Calculated properties

r²SCAN+rVV10 gives the (210) surface of luzonite Ga3AlAs4 (P-43m) an E_surf of 1.06 J/m^2. r²SCAN predicts that Cs12MnIr3F28(1 1 0) (Immm, orthorhombic) (remark: perhaps lowered by a distortion) has an E_surf of 0.29 J/m^2. r²SCAN gives Ba5Pd3(1 3 0) (C2/m, monoclinic) an E_surf of 0.40 J/m^2. r²SCAN predicts that AgCu7P8N16(1 0 0) (I-4, tetragonal) has a work function φ of 5.26 eV. r²SCAN+rVV10 predicts that the (0001) surface of Sr2IrZn (R3m) has an E_surf of 0.28 J/m^2. r²SCAN+rVV10 predicts that Ge3TeS2 (C2/m) has a mass per unit volume of 4.70 g/cm3, an energy relative to competing phases of 34 meV/atom, a cohesive energy per atom of 3.66 eV per atom and a D(EF) of 0.04 per eV per atom. r²SCAN gives Ba3SnN(1 1 2) (P4/mmm, tetragonal) an E_surf of 0.38 J/m^2. r²SCAN+rVV10 gives La3O3Se (C2/m, monoclinic) (remark: the magnetic order is undecided) a highest magnetic moment on any atom of 0.08 μ_B, a μ_0M_s of 0.07 T and a modulus of the electron spin polarization P(EF) of 36 %. r²SCAN gives H in an interstitial position (H_i) in Mo5C2 (C2/c, monoclinic) a binding energy of a single interstitial H atom of 0.32 eV, a ΔV on adding one H atom of 1.5 Å3 and a net spin moment change of the simulation cell after inserting one hydrogen atom of 0.00 μ_B. HSE06+D3 predicts that Na3Ca3AlSb4 (P6_3mc, hexagonal) has a mean atomic volume of 28.0 Å^3/atom. As measured, it has a volume of 30.01 Å³/atom (200 K, diffraction). the study of a defect (r²SCAN+rVV10, along one configuration coordinate) gives a vanadium-for-Si substitution in Ag2SiSe3 (Cmc2_1, orthorhombic) a defect luminescence FWHM at 300 K of 0.24 eV and a defect Huang-Rhys factor S of 6.7. HSE06, as a correction to r²SCAN+rVV10 predicts that HoBiSe3(0 0 1) (Pnma, orthorhombic) (remark: 4f levels left out) has an ionization energy of the lowest-energy surface (HSE06) of 6.02 eV and a HSE06 electron affinity of 4.39 eV. r²SCAN+rVV10 predicts that In2BiP(1 1 0) (I-42d, tetragonal) has an E_vac − E_VBM of 4.79 eV. r²SCAN gives CaCu3Se3(10-11) (R-3, rhombohedral) an E_surf of 0.42 J/m^2. r²SCAN+rVV10 predicts that the (102) surface of Ga4GeSb2S (I-42m) has an E_surf of 0.68 J/m^2. r²SCAN gives the (041) surface of Hf2ZnAl5 (Pbam) an E_surf of 1.38 J/m^2. r²SCAN+rVV10, against HSE06's band edges predicts that an Ag-for-Mg substitution (AgMg) in ordered Mg0.25Cd0.75Te (P-43m, cubic) has an acceptor charge transition level referenced to the VBM of 0.48 eV, a depth of the defect's deepest level from the nearer band edge of 0.48 eV and a classical capture barrier of 2.48 eV. r²SCAN gives TbFeSi (P4/nmm, tetragonal) (remark: 4f moments left out) a magnetic moment of 0.00 μ_B/atom. In the lab, it shows a saturation moment per atom of 1.37 μB (PbFCl type). r²SCAN+rVV10 predicts that Hf2ZrGaN (Cmcm, orthorhombic) has a mass per unit volume of 10.74 g/cm3, an energy relative to competing phases of 5 meV/atom, a cohesive energy per atom of 6.62 eV per atom and a D(EF) of 0.48 per eV per atom. PET-MAD, on structures that it relaxed and DFT didn't gives AcAs5(1 0 0) (P2_1/m, monoclinic) (remark: on (100), C next to Ac, H to Ac and As) a MLIP activation barrier Ea for CH4 dissociation from the gas phase at MLIP-optimized geometries of 1.327 eV, a dissociation barrier of adsorbed CH4 (MLIP, on MLIP-relaxed structures) of 1.78 eV, a transition-state energy ETS for dissociative adsorption of CH4 (ML force field for both relaxation and energies) of 1.33 eV and a MLIP energy of adjacent coadsorbed CH4 fragments (MLIP-relaxed structures) of 1.20 eV. HSE predicts that Bi2(SeO3)3 (P2_1/c, monoclinic) has a computed smallest valence-to-conduction band separation at the same k-point of 4.87 eV and a computed SOC-corrected band gap of 3.99 eV. HSEsol predicts that Mg2CdO3 (P-3m1, trigonal) has a computed smallest valence-to-conduction band separation at the same k-point of 3.91 eV, a mass per unit volume of 5.62 g/cm3 and an energy relative to competing phases of 52 meV/atom. HSE predicts that ordered Mg0.25Cd0.75S (Pmn2_1, orthorhombic) has a magnetic moment of 0.00 μ_B/atom. r²SCAN predicts that La-123 (Ba2LaCu3O7) has a magnetic moment of 0.00 μ_B/atom. r²SCAN gives Nb15CoB16 (Cmm2, orthorhombic) a ΔHf of -0.77 eV per atom. r²SCAN gives LiPt3B(21-30) (P-62m, hexagonal) an E_surf of 1.69 J/m^2. r²SCAN predicts that Ca2CdTe3 (Pnma, orthorhombic) has a mass per unit volume of 4.87 g/cm3, an energy relative to competing phases of 160 meV/atom and a cohesive energy per atom of 3.32 eV per atom. r²SCAN predicts that the dilute limit of In doping in α-TiCr2 has an indium heat of solution of 1.21 eV, a solution energy of In referenced to its chemical potential at saturation of 2.00 eV and a relaxation volume of the In solute of 2.6 Å3. r²SCAN predicts that ScIrAl5(0 0 1) (P4/mmm, tetragonal) has an E_surf of 1.51 J/m^2. r²SCAN+rVV10 gives CdSbO2F (P2_1/c, monoclinic) a mass per unit volume of 5.40 g/cm3, an energy relative to competing phases of 42 meV/atom and a cohesive energy per atom of 3.83 eV per atom. r²SCAN gives Zr4Si3Sb5 (P-4m2, tetragonal) a bulk modulus B of 106 GPa. r²SCANh gives Sr20BiAu7O32 (I-42m) a magnetic moment of 0.00 μ_B/atom.